DFT results

RPBE run on B4 C1 (Cm) finished: lattice constant a = 8.828 Å, lattice constant b = 5.637 Å, lattice constant c = 5.088 Å, cell angle β = 118.87 degrees
optB86b-vdW run on eulytite-type Bi₄Ge₃O₁₂ finished: lattice constant a = 10.532 Å; vs lab value: a = 10.524 Å (diffraction)
MS2 run on As1 Ce1 Rh1 (Pnma) finished: lattice constant a = 7.060 Å, lattice constant b = 4.330 Å, lattice constant c = 7.412 Å; vs lab value: a = 7.535, b = 4.308, c = 7.365 Å (on the paper's own axes)
r2SCAN meta-GGA run on Cs2 Pd1 Se8 (I4₁/acd) finished: lattice constant a = 15.228 Å, lattice constant c = 13.159 Å
revPBE+D3 run on O3 Se1 Zn1 (Pbca) finished: lattice constant a = 6.249 Å, lattice constant b = 12.133 Å, lattice constant c = 7.108 Å; vs lab value: a = 6.225, b = 11.976, c = 7.188 Å (diffraction, on the paper's own axes)
r²SCAN0 run on tetragonal TlS (I4/mcm) finished: lattice constant a = 7.874 Å, lattice constant c = 6.858 Å; vs lab value: a = 7.787, c = 6.807 Å (synthetic)
rVV10 run on FeB-type YPt finished: lattice constant a = 7.106 Å, lattice constant b = 4.558 Å, lattice constant c = 5.636 Å
SCAN run on double perovskite Ba₂MgWO₆ finished: lattice constant a = 8.091 Å; vs lab value: a = 8.098 Å
revPBE run on Ba2 Nb1 O6 Tb1 (I4/m) finished: lattice constant a = 6.050 Å, lattice constant c = 8.623 Å; vs lab value: a = 5.984, c = 8.482 Å (diffraction)
B3LYP run on α-Co₂Si finished: lattice constant a = 4.939 Å, lattice constant b = 3.773 Å, lattice constant c = 7.203 Å; vs lab value: a = 4.906, b = 3.729, c = 7.09 Å (powder, Guinier X-ray diffraction, on the paper's own axes)
HSE06 hybrid DFT run on Cd1 Cs1 In1 Te3 (C2/c) (remark: it relaxed far from the starting structure) finished: lattice constant a = 13.494 Å, lattice constant b = 13.445 Å, lattice constant c = 22.920 Å, cell angle β = 98.75 degrees
DFT (PBEsol) run on enargite-type Cu₃PS₄ finished: lattice constant a = 7.169 Å, lattice constant c = 5.994 Å; vs lab value: a = 7.282, b = 6.339, c = 6.075 Å (diffraction, on the paper's own axes)